DFT results

formula; symmetry; case; functional; volume [Å³ per atom]; experiment
TiPtS4; P-3m1; -; rVV10; 19.7; -
monoclinic PbCO₂Cl; C2/m, No. 12; under biaxial strain of +1% in the (010) plane; r2SCAN; 16.8; -
tetragonal AgGaSe₂; P4₂/m, No. 84; -; r2SCAN; 31.2; AgGaSe2 (I-42d): volume = 24.42 Å³/atom (diffraction)
tetragonal Fe₂Co₃Pt; P4mm, No. 99; -; GAM; 12.5; -
hexagonal Ti₄GaGe; P6̄m2, No. 187; -; HSE06; 15.7; -
Hf3S2Se3Te; P3m1; -2.4% biaxial strain in the (0001) plane; r2SCAN+D3(BJ); 24.2; -
monoclinic BaLaI₅; C2/c, No. 15; -; PET-MAD-S 1.6 (machine-learned potential); 40.5; -
orthorhombic Nb₂Sn; Cmmm, No. 65; -; SevenNet-0 (machine-learned potential); 19.5; -